First-principles data

With PBEsol+DMFT, we obtain for trigonal TiMn$_{2}$Se$_{6}$ (P$\bar{3}$m1) (under 3 GPa pressure) a largest screened d-shell local moment in the paramagnetic phase of 2.986 μ_B and a highest instantaneous on-site magnetic moment of the d electrons of 3.254 μ_B.
With WC, we obtain for rhombohedral Cu$_{3}$In$_{2}$Sn$_{3}$ (R$\bar{3}$m) a formation energy of 0.3 eV atom⁻¹.
Calculations on Be3Zn3S4Te2 (P3m1) with DFT (PBEsol) yield a V/N of 19 Å³ per atom.
With DFT (r2SCAN), we obtain for tetragonal PbSnTe$_{2}$ (P4/mmm) an a of 4.566 angstrom, a c lattice constant of 6.455 angstrom, a density of 7.170 g/cm3 and a mean distance to the closest neighbouring atom of 3.228 angstrom.
With optB88-vdW, we obtain for TiSeTe (P21/m) (on the lattice of HfSeTe) a calculated E$_{g}$ of 0.0 eV.
With MS0, we obtain for rhombohedral Sn$_{5}$S$_{2}$Se$_{2}$Te (R3m) (under 1 GPa pressure) (remark: doubtful: the cell may not be fully relaxed) a V/N of 26 Å³ per atom.
Calculations on Ra2Sr2SiGe (P-4m2) with hybrid DFT (HSE06) yield a V/N of 43 Å³ per atom.
With hybrid DFT (HSE06), we obtain for rhombohedral AgAlS$_{2}$ (R3m) an a of 3.519 angstrom, a c lattice constant of 20.65 angstrom, a density of 4.475 g/cm3 and a mean distance to the closest neighbouring atom of 2.409 angstrom. In the lab, AgAlS2 (chalcopyrite, I-42d) shows a density of 3.94 g/cm³.
With DFT (LDA), we obtain for tetragonal V$_{4}$Mo$_{3}$ (I4/mmm) a DOS within ~0.2 eV of E$_{F}$ of 0.958 states/eV per atom.
Calculations on orthorhombic Zr$_{2}$SeS (Aem2) with DFT (PBEsol) yield a V/N of 18 Å³ per atom.
Calculations on CaAgSn2 (P4/nmm) (on the lattice of CaAgBi2) with hybrid DFT (HSE06) yield a DOS within ~0.2 eV of E$_{F}$ of 0.513 states/eV per atom.
Calculations on cubic Mn$_{2}$FeGa (F$\bar{4}$3m) with PBEsol+SOC (remark: doubtful) yield a DOS within ~0.2 eV of E$_{F}$ of 0.970 states/eV per atom, a highest spin magnetic moment among all atomic sites of 2.554 μ_B and a largest magnitude of the atomic orbital moment μ$_{L}$ of 0.030 μ_B.
Calculations on rhombohedral MgGe$_{2}$ (R$\bar{3}$m) with DFT (r2SCAN) yield a V/N of 21 Å³ per atom.
Calculations on Ca2SiSe4 (P21/m) with hybrid DFT (HSE06) yield a calculated E$_{g}$ of 2.9 eV.
With DFT (PBEsol), we obtain for tetragonal La$_{8}$As$_{4}$Sb$_{3}$P (I4/mmm) a V/N of 30 Å³ per atom.
With PBEsol+SOC, we obtain for tetragonal CsRbIrCl$_{4}$Br$_{2}$ (I$\bar{4}$m2) (biaxial ε$_{∥}$ = +3.6%, (001) plane) a calculated E$_{g}$ of 0.0 eV.
Calculations on monoclinic Ge$_{4}$SeTe$_{3}$ (Cm) with DFT (r2SCAN) yield a calculated minimum vertical band gap of 0.833 eV.
Calculations on In7GaSb8 (P-4m2) (-0.8% uniaxial strain along [110]) with DFT (PBEsol) yield a V/N of 34 Å³ per atom.
Calculations on cubic Ba$_{2}$FeNbO$_{6}$ (Fm$\bar{3}$m) with DFT (r2SCAN) yield a formation energy of -2.9 eV atom⁻¹.
Calculations on monoclinic Sc$_{4}$ZrS (C2/c) (under 1 GPa pressure) with DFT (r2SCAN) yield an a of 15.16 angstrom, a lattice parameter b of 5.900 angstrom, a c lattice constant of 6.337 angstrom, a density of 3.685 g/cm3, a mean distance to the closest neighbouring atom of 2.611 angstrom and a shortest bond length from S to its first coordination sphere of 2.470 angstrom.
Calculations on CoAl3 (P63/mmc) (+0.75% uniaxial strain along [0001]) with rMS-RPBEl yield a V/N of 14 Å³ per atom.
Calculations on RbPrSe2 (R-3m) (+0.8% biaxial strain in the (10-10) plane) with DFT (PBEsol) yield an a of 4.307 angstrom, a c lattice constant of 23.75 angstrom, a density of 4.992 g/cm3, a mean distance to the closest neighbouring atom of 3.069 angstrom, a shortest bond length from Rb to its first coordination sphere of 3.448 angstrom and a longest center-to-vertex distance in the Rb coordination polyhedron of 3.452 angstrom. In the lab, unstrained RbPrSe2 (R-3m) shows a = 4.352, c = 23.655 Å (153 K, X-ray diffraction).
Calculations on Ru4CoNi3 (Imm2) with DFT (PBEsol) yield a longest center-to-vertex distance in the Ru coordination polyhedron of 2.616 angstrom.
With rMS-RPBEl, we obtain for BaCo2Si (P63/mmc) (-3.6% biaxial strain in the (0001) plane) a magnetization M of 0.5 μB per atom.
With LAK, we obtain for orthorhombic PbGe$_{2}$SSe$_{2}$ (Imm2) (under 6 GPa pressure) a median of the optical transition energies of 2.840 eV.
With r2SCAN+D3(BJ), we obtain for C10H8Cl2AuI2N2 (P-1) a formation energy of -0.1 eV atom⁻¹.
Calculations on tetragonal ScNbMnFe (P4$_{2}$/mmc) (biaxial ε$_{∥}$ = +4.5%, (001) plane) with MS-PBEl yield a magnetization M of 0.2 μB per atom.
Calculations on KNa4I5 (Immm) with PET-OMat-S (machine-learned potential) yield a formation energy of -1.4 eV atom⁻¹.
Calculations on K2NiF4-type Ba$_{2}$SnO$_{4}$ (uniaxially strained by -1% along [110]) with r2SCANh yield a calculated E$_{g}$ of 4.4 eV.
With DFT (r2SCAN), we obtain for TaPd (P4/nmm) (+2% uniaxial strain along [100], other dimensions held) a DOS within ~0.2 eV of E$_{F}$ of 0.519 states/eV per atom, a ⟨v$_{F}$⟩ of 4.663 10⁵ m/s, a strain-induced change in total energy of 5.565 meV atom⁻¹ and a σ$_{uniaxial}$ (tensile > 0) of 5.393 GPa.
With Stillinger-Weber (force field), we obtain for 15R-ZnS (R3m) (uniaxially strained by +1.5% along [0001]) a V/N of 20 Å³ per atom. As measured, unstrained ZnS (15-layer polytype, R3m) has a volume of 19.85 Å³/atom (diffraction).
With DFT (LDA), we obtain for tetragonal SiGe$_{7}$ (P$\bar{4}$m2) (uniaxially strained by -1.5% along [001]) a calculated minimum vertical band gap of 0.244 eV.